First-principles data

InNbF6 [Fm-3m, cubic] | HSE06 | theoretical bandgap: 4.4 eV
Ca7Zn24SnO32 [P1, triclinic], (1-11) surface | r²SCAN | γ_surf: 0.7 J/m^2
Ba2CaPt3O6 [Fmmm, orthorhombic] | a hybrid's calculation of manganese's light (HSE06 ΔSCF on r²SCAN+U's structure, scaled to measurement) | luminescence energy of divalent manganese: 1.869 eV
Co2Al3 [I4/mmm, tetragonal], (001) surface | r²SCAN | r²SCAN ΔE_ads(H): -0.55 eV | r²SCAN ΔE_ads(Cl): -2.18 eV | r²SCAN adsorption energy difference ΔE_H* − ΔE_Cl*: 1.63 eV
TiAuGa2 [P4/mmm, tetragonal], (111) surface | r²SCAN | γ_surf: 1.3 J/m^2
Mg2PtGe [P63/mmc, hexagonal], (10-13) surface | r²SCAN | γ_surf: 1.0 J/m^2
MgAs2O4 [P42/mbc, tetragonal] | r²SCAN | mass per unit volume: 4.04 g/cm^3 | E_hull (compound itself excluded from the hull): -29 meV per atom | atomization energy per atom: 4.51 eV/atom
L11 PdPt, (01-15) surface | r²SCAN+rVV10 | E_vac − EF: 5.2 eV
GaAlO3 [Pna21, orthorhombic] | a search for surface states (r²SCAN) (remark: may differ on a face or cut of like energy; a learned potential puts a cut that couldn't be used 0.25 J/m² lower) | theoretical extent of unoccupied surface states into the band gap: 0.29 eV | theoretical in-gap extent of occupied surface states above the bulk VBM: 0.90 eV | theoretical combined extension of occupied and unoccupied surface states into the gap: 1.18 eV
ThCu2 [P6/mmm, hexagonal] | r²SCAN+rVV10 | E_form: -0.2 eV/atom
delta-TiN | r²SCAN | surface energy of the most stable facet and termination: 1.51 J/m^2 | work function of the most stable termination of the lowest-energy surface: 2.75 eV
ZnHfN2 [Pna21, orthorhombic] | r²SCAN+rVV10 | mass per unit volume: 8.49 g/cm^3 | E_hull (compound itself excluded from the hull): 83 meV per atom | atomization energy per atom: 5.65 eV/atom
YPt2Si [Pnma, orthorhombic] | r²SCAN | mean atomic volume: 17 A^3/atom
4Hc-TaSe2, (0001) surface | vdW-DF-cx | γ_surf: 0.2 J/m^2
MoPt3Si4 [Pnma, orthorhombic], dilute solid solution of yttrium | r²SCAN | solution energy of Y relative to its pure element: 0.03 eV | yttrium solution energy E_sol at saturation: 3.08 eV | V(cell with one Y solute) − V(pristine cell): 13.1 Å³
Sr3Ga2 [C2/c, monoclinic] | r²SCAN+rVV10 | mean atomic volume: 32 A^3/atom
Y3Si6N11 [P4bm, tetragonal] | an estimate of Ce³⁺'s light (PBEsol ΔSCF and a learned potential's force constants, scaled to measurement) | estimated photon energy of 5d → 4f emission from trivalent cerium: 1.96 eV
Sr3Sb2Te2S4 [R-3m, rhombohedral] | r²SCAN | magnetic moment per atom: 0.0 μ_B/atom
Zr6C2N [P42/mnm, tetragonal] | r²SCAN | mass per unit volume: 6.42 g/cm^3 | E_hull (compound itself excluded from the hull): 52 meV per atom | atomization energy per atom: 6.94 eV/atom | DOS at the Fermi level: 0.65 per eV per atom
Ca3Pt4Al7 [Immm, orthorhombic] | r²SCAN | theoretical bandgap: 0.0 eV
LuB4 [P4/mbm, tetragonal], (211) surface | r²SCAN+rVV10 | γ_surf: 2.3 J/m^2
Ca2AgAl [Cmcm, orthorhombic] | r²SCAN | magnetic moment per atom: 0.0 μ_B/atom
wadeite-type Rb2SnSi3O9 | r²SCAN+rVV10 | mass per unit volume: 4.07 g/cm^3 | E_hull (compound itself excluded from the hull): -56 meV per atom | atomization energy per atom: 5.75 eV/atom
Sr7Cu8NiO16 [Cm, monoclinic] | r²SCAN+U | mass per unit volume: 5.77 g/cm^3 | E_hull (compound itself excluded from the hull): 76 meV per atom
n = 2 Ruddlesden–Popper Sr3Ti2O7 | r²SCAN+rVV10 | mass per unit volume: 5.09 g/cm^3 | E_hull (compound itself excluded from the hull): -2 meV per atom | atomization energy per atom: 6.43 eV/atom
Cs8Cu16V7MoSe32 [P1, triclinic] | HSE06 | theoretical bandgap: 1.1 eV
TiCoSi [Pnma, orthorhombic] | GGA-PBEsol | magnetic moment per atom: 0.0 μ_B/atom
CaZnGe [P63/mmc, hexagonal], (10-12) surface | r²SCAN | γ_surf: 1.0 J/m^2
Cu2HgSiSeS3 [Pmn21, orthorhombic] | r²SCAN+rVV10 | E_form: -0.5 eV/atom
MnIr3 [P63/mmc] | r²SCAN | maximum local magnetic moment: 3.32 μB | μ_0M_s: 0.00 T | absolute value of the spin polarization at EF: 0.00 % | E(lowest non-FM order) − E(FM): -98 meV per magnetic atom
B19 MoIr, dilute solid solution of magnesium | r²SCAN | solution energy of Mg on the Mo site: 0.67 eV | enthalpy of solution of Mg substituting for Mo at the solubility limit: 1.08 eV | relaxation volume of Mg on the Mo site: 1.2 Å³
YZn12 [I4/mmm, tetragonal] | r²SCAN | magnetic moment per atom: 0.0 μ_B/atom